How well do first-principles methods describe AuCu3-type LaPd3?

Lattice constant a
- lab: 4.233 Å (ordered Cu3Au type)
- lab: 4.225 Å (diffraction)
- lab: 4.228 Å (diffraction)
- calculated, PBE: 4.23 Å
- calculated, PBE0: 4.203 Å
- calculated, vdW-DF2: 4.39 Å
- calculated, r²SCAN: 4.203 Å
- calculated, r2SCAN0: 4.19 Å
- calculated, PBE+D3: 4.165 Å
- calculated, B3LYP: 4.291 Å
- calculated, LDA: 4.11 Å
- calculated, HSE06: 4.199 Å
- calculated, revPBE: 4.262 Å
- calculated, LAK: 4.323 Å
- calculated, PBEsol: 4.151 Å
- calculated, MS2: 4.16 Å
- calculated, rev-vdW-DF2: 4.194 Å

Band gap
- lab: 0 eV (a metal, no gap)
- calculated, AM05: 0.00 eV
- calculated, r2SCAN+SOC: 0.00 eV
- calculated, mBEEF: 0.00 eV
- calculated, SCAN: 0.00 eV
- calculated, PBEsol: 0.00 eV
- calculated, HSE06: 0.00 eV
- calculated, BEEF-vdW: 0.00 eV
- calculated, optB88-vdW: 0.00 eV
- calculated, rSCAN: 0.00 eV
- calculated, LDA: 0.00 eV
- calculated, LDA+SOC: 0.00 eV
- calculated, PBE: 0.00 eV
- calculated, RPBE: 0.00 eV
- calculated, r²SCAN: 0.00 eV

Volume
- lab: 18.98 Å³/atom (diffraction)
- calculated, HSE06: 18.54 Å³/atom
- calculated, r²SCAN: 18.54 Å³/atom
- calculated, r2SCANh: 18.47 Å³/atom
- calculated, PET-MAD (a learned potential that was trained on r2SCAN), at its own relaxed structure and not DFT's: 18.49 Å³/atom
- calculated, WC: 18.13 Å³/atom
- calculated, revPBE: 19.36 Å³/atom
- calculated, PET-OMATPES (a learned potential that was trained on r2SCAN), at its own relaxed structure and not DFT's: 18.56 Å³/atom
- calculated, LDA: 17.44 Å³/atom
- calculated, PBEsol: 17.88 Å³/atom
- calculated, CHGNet 0.3.0 (machine-learned potential): 18.94 Å³/atom
- calculated, HSE12s: 18.57 Å³/atom
- calculated, PBE0: 18.56 Å³/atom
- calculated, PBE: 18.93 Å³/atom
- calculated, MS2: 18 Å³/atom